First-principles data

A sheet of gallium aluminum oxide GaAlO3 (R3m) (2-layer-thick film) was studied in PBE+D3 (remark: doubtful), where its WF equals 8.37 eV.
The (100) surface of Sc3In2GaN6 (C2/m) (4.8 Å film) was studied in r²SCAN, where its E_vac − E_VBM equals 4.01 eV.
A sheet of Hf1 Se2 Te2 Zr1 (Pm) (1L) was studied in PBE+D3(BJ), where its formation energy per atom equals -0.97 eV per atom.
Within MACE-MPA-0 (machine-learned potential), ilmenite-type MgTiO3 is found to have a largest normal-mode wavenumber at the simulation cell's Brillouin-zone center of 698.1 cm⁻¹.
Au2 Cl1 I5 Rb2 (Cm) was studied in r²SCAN, where its hole effective mass mh* harmonically averaged over directions equals 0.331 m_0 and its ΔH_mix relative to RbAuI3 (C2/m) and RbAuCl3 (C2/m) equals 3.781 meV per atom.
Within PBE+D3(BJ), a sheet of Pd1 S3 Se3 Ta2 (Cm) (1L) is found to have an electronic density of states near the Fermi level (within about 0.2 eV) of 0.150 states/eV per atom.
A P atom occupying a Te lattice site (P_{Te}) in Ga4 S1 Se2 Te1 (P3m1) (substitution level 1/4) was studied in PBE+D3(BJ), where its substitutional energy equals 0.60 eV.
A Br atom occupying a S lattice site (Br_{S}) in S2 Se2 V1 W1 (P-6m2) (substitution level 1/8) was studied in PBE+D3(BJ), where its lattice parameter a equals 3.215 Å, its lattice constant c equals 12.26 Å, its doped-site bond distance d_avg, averaged over the 3 nearest neighbours equals 2.611 Å and its relative change in volume per atom equals 0.173 %.
intermetallic AgCuSn (I4/mmm) was studied in r²SCAN, where its lattice parameter a equals 4.184 Å and its lattice constant c equals 12.63 Å.
The (001) surface of rock-salt TaC (t_film = 6.7 Å) was studied in PBEsol, where its WF equals 3.60 eV. Experiment gives it a work function of 4.3 eV ((001) face, experiment quoted from Aizawa).
B substituting for C in Pb2CGe (R3m) (1 in 7) was studied in PBE, where its lattice parameter a equals 4.101 Å, its lattice constant c equals 21.43 Å, its doped-site bond distance d_avg, averaged over the 4 nearest neighbours equals 2.444 Å and its relative change in volume per atom equals -0.288 %.
Within LDA, the (010) surface of Pb3Sn2Se2Te3 (Imm2) (12.5 Å film) (remark: doubtful: it includes the strain energy of another functional's geometry) is found to have a surface energy σ of 0.31 J/m².
Within LDA, a neutral Se monovacancy (V_{Se}) (site 2 of 3) in Mo1 S1 Se3 Ta1 (P3m1) (24-atom cell, chemical potentials of the pure elements) (remark: doubtful: it includes the strain energy of another functional's geometry) is found to have an energy of formation of 3.43 eV.
Within r2SCAN+D3(BJ), beta-GaSe (P6_3/mmc) is found to have a volume of 24.6 A^3/atom. When GaSe (P63/mmc) is measured, the volume is 24.13 Å³/atom (diffraction).
A neutral Mo monovacancy (V_{Mo}) (next to 2 Mo, 1 Se and 5 Te) in a sheet of Mo3 Se2 Te6 W1 (calculated in a cell of 24 atoms) was studied in rVV10, where its electronic density of states near the Fermi level (within about 0.4 eV) equals 0.409 states/eV per atom.
Within EAM (force field), intermetallic Fe3Co3NiPd2 (P31m) is found to have a Hill shear modulus of 47.66 GPa, a Hill Young's modulus EH of 129.6 GPa, a largest normal-mode wavenumber at the simulation cell's Brillouin-zone center of 262.5 cm⁻¹ and a ΔH_mix relative to FeCoPd (P3m1) and FeCoNi (P3m1) of 6.513 meV per atom.
Within rev-vdW-DF2, a sheet of TaMoS2Se2 (Pm) (1 layer) is found to have an electronic density of states near the Fermi level (within about 0.2 eV) of 0.625 states/eV per atom.
The (11-20) surface of RhCo (P-6m2) (7.9 Å film) was studied in PBEsol, where its spin polarization ratio near the Fermi energy equals -31.23 % and its maximum local spin moment equals 2.113 μB.
Within CHGNet 0.3.0 (machine-learned potential), the (101) surface of L10 NiPt (P4/mmm) (t_film = 13.0 Å) is found to have a surface energy σ of 1.24 J/m².
Within HSE06@PBE, the (100) surface of tetragonal HfO2 (t_film = 5.3 Å) is found to have an E_vac − E_VBM of 5.78 eV.
Within optB88-vdW, the (110) surface of intermetallic LiRuGa2 (Fm-3m) (t_film = 8.6 Å) is found to have an electronic density of states near the Fermi level (within about 0.2 eV) of 0.389 states/eV per atom.
A neutral F vacancy in AgAuF4 (I4/mcm) (24-atom cell) was studied in r²SCAN, where its mean outward relaxation of the nearest neighbours around the defect equals -0.061 Å and its max. displacement of host atoms equals 0.185 Å.
The (110) surface of gallium antimonide GaSb (t_film = 17.6 Å) was studied in HSE03, where its electron affinity χ equals 3.89 eV. Measurements on the (110) surface of GaSb (F-43m) find an electron affinity of 4.06 eV (single crystal, (110) face, photoelectric threshold minus gap).
Within PBEsol, neutral antisite Al on the Ca sublattice (Al_{Ca}) in calcium aluminum silicide CaAl2Si2 (P-3m1) (+1% biaxial strain in the (0001) plane, 30-atom supercell) is found to have an electronic density of states near the Fermi level (within about 0.4 eV) of 0.205 states/eV per atom.
The (0001) surface of hcp Ni (t_film = 4.1 Å) was studied in PBE, where its magnetic moment per atom equals 0.65 μB per atom.
The (11-20) surface of C2 Si1 Ti1 (P6_3mc) (t_film = 8.1 Å) was studied in PBEsol, where its electron affinity χ equals 3.70 eV.
A neutral Ta monovacancy (v_{Ta}) in vanadium tantalum selenide VTaSe4 (P-6m2) (calculated in a cell of 24 atoms) was studied in PBE+D3(BJ), where its electronic density of states near the Fermi level (within about 0.4 eV) equals 0.521 states/eV per atom, its spin polarization ratio near the Fermi energy equals -14.41 %, its total magnetic moment per cell equals 3.314 μB and its maximum local spin moment equals 0.825 μB.
Within PBE0@PBE, a sheet of CdCl2 (R-3m) (2 layers) is found to have an electron affinity χ of 3.54 eV.
Within LDA, a neutral Zn monovacancy (V_{Zn}) in Mg1 O4 Si1 Zn1 (I2_12_12_1) (calculated in a cell of 28 atoms) is found to have a total magnetic moment per cell of 2 μB and a maximum local spin moment of 0.171 μB.
spinel Zn2SnO4 (Fd-3m) was studied in PBE (remark: doubtful: it includes the strain energy of another functional's geometry), where its formation energy per atom equals -1.38 eV per atom.
Within PBE, the (001) surface of intermetallic RuRh (C2/m) (t_film = 9.2 Å) is found to have a WF of 4.64 eV.
Within r²SCAN, the (100) surface of Ru1 Se1 Te1 (Pmn2_1) (t_film = 9.8 Å) is found to have an E_vac − E_VBM of 5.03 eV.